Simulation summary

With PBEsol, we obtain for ordered Al₀.₇₅Ga₀.₂₅P₀.₇₅As₀.₂₅ (#8) a Γ-point frequency of the computational cell's topmost phonon branch of 433.5 cm-1 and a mixing enthalpy with respect to Cm Ga₄P₃As and Cm Al₄P₃As of 5.970 meV atom⁻¹.
When undoped HfO2 (phase not stated) is measured, the band gap is 5.8 eV (approximate). Calculations on a Zr-on-Hf substitution in HfO₂ (hafnium oxide) (#61) (x_Zr = 6.25%) with r2SCAN yield a calculated largest gap near EF of 4.495 eV and a calculated E_LUMO − E_HOMO of 4.495 eV.
Calculations on ordered Sr₀.₅Ca₀.₅Br₂(11-20) (#166) (10.4 Å thick layer) with LDA yield a CBM depth below vacuum of 1.8 eV.
With AM05, we obtain for rocksalt ZrN(110) (11.3 Å thick layer) a density of states within about 0.2 eV of the Fermi energy of 0.372 states/eV per atom.
Measurements on SnO (P4/nmm) find an electron affinity of 3.8 eV (printed film about 4 nm thick, UPS). With rev-vdW-DF2, we obtain for an isolated sheet of romarchite (SnO) (4L) a CBM depth below vacuum of 4.0 eV.
Calculations on ordered PbSe₀.₅Te₀.₅(110) (#26) (6.3 Å thick layer) with PBE (remark: doubtful: it includes the strain energy of another functional's geometry) yield a γ_surf of 0.1 J m⁻².
Calculations on a P-on-O substitution (site 1 of 4) in ScAlTa₂O₈ (scandium aluminum tantalum oxide) (#44) (substituted fraction x = 1/24) with PBEsol yield a total spin moment ms of the cell of 1 μB and a largest local magnetic moment (spin contribution) of 0.300 μB.
Experimentally, InP (F-43m) has a formation enthalpy of -0.46 eV/atom (298 K). Calculations on wurtzite InP with PET-OMat-S (machine-learned potential) yield an E_form of -0.2 eV per atom.
With vdW-DF-C09, we obtain for MoSeTe (P63mc) a calculated Eg^dir of 1.293 eV.
Experiment gives SnSe (orthorhombic (GeS-type, Pnma)) an electron affinity of 4.03 eV ((100) face, photoemission plus optical absorption). With MS2, we obtain for the (001) surface of rock-salt SnSe (Fm-3m) (8.9 Å film) a CBM depth below vacuum of 3.8 eV.
Calculations on LiYHfZr (P3m1) with PBE yield a density of states within about 0.4 eV of the Fermi energy of 1.131 states/eV per atom.
Experimentally, ZrSi (Pnma) has a formation enthalpy of -37 kcal/mol (FeB type, 298 K). Calculations on alpha-ZrSi with PBE yield an E_form of -0.9 eV per atom.
With r2SCAN, we obtain for a S-on-Cl substitution in K₂PtCl₄ (potassium platinum chloride) (#123) (substituted fraction x = 1/16) a total spin moment ms of the cell of 1 μB and a largest local magnetic moment (spin contribution) of 0.333 μB.
With r2SCAN, we obtain for the (11-20) facet of YScInN₃ (yttrium scandium indium nitride) (#156) (5.0 Å thick layer) (remark: doubtful: it includes the strain energy of another functional's geometry) a γ_surf of 2.4 J m⁻².
Calculations on ordered ZnSnSe₁.₅Te₁.₅ (#8) with PBE+D3(BJ) yield an E_form of -0.2 eV per atom.
With PBE+D3(BJ), we obtain for a sheet of 2H-WSSe (P63mc) (2 layers) a cleaving energy of 0.6 J m⁻².